Computed values

Formula	Space group	System	Method	Remark	Theoretical band gap [eV]	lab value
CuInS₂	P3m1	-	HSEsol	-	1.41	CuInS2 (chalcopyrite, I-42d): band gap = 1.53 eV (300 K)
Y₂TeSeF₂	C2/m	-	HSE	-	1.60	-
RuSe2	Pnnm	-	HSE	-	1.59	RuSe2 (Pa-3): band gap = 0.9 eV
InGa₃As₄	P4̄m2	-	HSE	-	0.99	In0.25Ga0.75As (alloy, F-43m): band gap = 1.18 eV (film, strained on GaAs, optical measurement)
ZnLiVO₄	Cmcm	P = 5 GPa	HSE	-	4.60	-
perovskite KZnF₃	-	-	HSE	-	6.28	-
MgCdS₂	Pmmn	-	r2SCAN0	-	3.23	-
TiMoGe2Si2	Amm2	+1% uniaxial strain along [001]	GGA-PBEsol	-	0.00	-
Ga₃Al₂N₅	I4̄m2	-	TASK	-	3.66	Al0.4Ga0.6N (alloy, wurtzite, P63mc): band gap = 4.22 eV (film, 295 K, optical transmission)
InAgSSe	R-3m	on the lattice of YAgSSe	HSE	-	0.00	-
Ru₂GeSi	Fm3̄m	-	r²SCAN	-	0.00	RuSi0.5Ge0.5 (alloy, P213): band gap = 0.2 eV (electrical transport)
Y2O3	Pbcn	at 10 GPa	DD-r2SCANH	-	7.21	Y2O3 (Ia-3) at ambient pressure: band gap = 5.5 eV
In₅Al₂P₄As₃	R3m	-	WC	-	0.52	-
scheelite-type YVO4	I41/a	-	HSE	-	4.40	YVO4 (I41/amd): band gap = 3.8 eV
Ga2NAs	P3m1	-0.5% biaxial strain in the (0001) plane	HISS	-	0.00	-
InAl₃N₄	P3m1	biaxially strained by +1.6% in the (0001) plane	HSEsol	-	2.63	-
RbHgAuS₂	Cmme	-	HSE	-	2.25	-
Y₃Si₂	P4/mbm	-	HISS	-	0.00	-
MgGeS2	P63mc	-	r2SCAN0	-	2.79	-
InAl₄As₄Bi	R3m	-	LDA	-	0.00	-
YCuSnSe₂S	Cc	biaxially strained by -1.2% in the (100) plane	evGW@r2SCAN	-	2.00	-
Rb₄HClBr₂	P2/m	-	N12-SX	-	4.48	-
monoclinic WO₃	P2₁/c	-	HSE	doubtful	2.88	band gap = 2.7 eV (n-type)
GaNbO4	C2/m	+4.5% biaxial strain in the (010) plane	HSE	-	5.36	-
Ir₄P₄Te₃S	R3	-	r2SCAN0	-	2.52	-
θ-Al₂O₃	-	-	r2SCAN+rVV10	-	5.54	band gap = 7.4 eV (θ)
MoSTe	R3m	biaxially strained by -1% in the (0001) plane	evGW0@r2SCAN	-	0.93	-
SbNbO₄	Cmc2₁	biaxially strained by +1.6% in the (001) plane	HSEsol	-	3.24	unstrained SbNbO4 (Pna21): band gap = 3.1 eV (powder)
Zn9Al2Ga	P-1	-	optB86b-vdW	-	0.00	-
sphalerite (ZnS)	-	biaxially strained by -0.8% in the (110) plane	GGA-PBEsol	-	2.09	unstrained ZnS (zincblende, F-43m): band gap = 3.68 eV (300 K)
HfRh₂Zn	Fm3̄m	cell parameters taken from HfAu₂Zn	HSE	-	0.00	-
MgCaZn₃Te₅	Imm2	-	rVV10	-	1.08	-